Calculated properties

r2SCAN0 predicts that scheelite-type strontium molybdate (I41/a, No. 88) has a formation energy of -2.7 eV per atom. In the lab, it shows a formation enthalpy of -1549.3 kJ/mol (tetragonal, 298 K).
rev-vdW-DF2 predicts that D022 vanadium trialuminide has a lattice constant a of 3.754 Å and a lattice constant c of 8.288 Å. In the lab, it shows a = 3.777, c = 8.324 Å (powder X-ray diffraction).
rVV10 gives matlockite-type barium fluorochloride an elastic constant C33 of 69.1 GPa, an elastic constant C44 of 20.1 GPa and an elastic constant C66 of 25.5 GPa. When it is measured, the C33 is 65.6 GPa (sound velocities), the C44 is 20.4 GPa (sound velocities) and the C66 is 23.8 GPa (sound velocities).
HSE gives alpha-magnesium hydride (P42/mnm, No. 136) a lattice constant a of 4.495 Å and a lattice constant c of 2.997 Å. Measurements on it find a = 4.501, c = 3.01 Å (α, rutile).
vdW-DF3-opt2 predicts that tetragonal lanthanum oxychloride has a volume of 19 Å³ per atom. In experiments on it, the volume is 19.47 Å³/atom (293 K, diffraction).
GGA-PBE predicts that CsCl-type iron monoaluminide has a lattice constant a of 2.875 Å. Experiment gives it a = 2.91 Å (B2).
r2SCAN+rVV10, corrected for spin-orbit coupling gives Cu3SbSe3 (Pnma, No. 62) a formation energy of -0.2 eV per atom. When it is measured, the formation enthalpy is -164 kJ/mol (298 K, EMF).
r2SCANh gives cesium gadolinium cadmium selenide (CsGdCdSe3) (Cmcm, No. 63) a lattice constant a of 4.314 Å, a lattice constant b of 16.075 Å and a lattice constant c of 11.260 Å. When it is measured, a = 4.278, b = 15.832, c = 11.155 Å (153 K, diffraction, on the paper's own axes).
RPBE predicts that Li2GeO3 (Cmc21) (remark: the highest polar mode's) has a TO phonon at Γ of 750 cm⁻¹.
AM05 gives beta-gallium oxide an isotropic shear modulus of 72.0 GPa, an isotropic Young's modulus of 189 GPa, an isotropic Poisson's ratio of 0.310, an elastic constant C11 of 217 GPa, an elastic constant C12 of 114 GPa and an elastic constant C13 of 126 GPa. When it is measured, the shear modulus is 79.9 GPa (single crystal, resonant ultrasound spectroscopy), the Young's modulus is 261 GPa (β, single crystal, thin suspended crystal, nanomechanical resonator) and the Poisson's ratio is 0.295 (β, Voigt average from measured single-crystal stiffnesses).
r2SCAN+D3 gives antifluorite lithium oxide a formation energy of -2.1 eV per atom. Experiment gives it a formation enthalpy of -142.4 kcal/mol (fluorite type, 298 K).
vdW-DF2 gives lanthanum lutetium selenide (La3LuSe6) (Pnnm, No. 58) a formation energy of -2.1 eV per atom.